With LDA, we obtain for PbBr2 in Cmce (-1% biaxial strain in the (001) plane) a computed smallest direct gap of 2.297 eV. Experimentally, unstrained PbBr2 (Pnma) has a band gap of 4.1 eV (8 K, two-photon excitation spectroscopy). Calculations on Ba2ScMn3O7 in Pmmm with PBE+U yield an energy of formation of -2.59 eV/atom.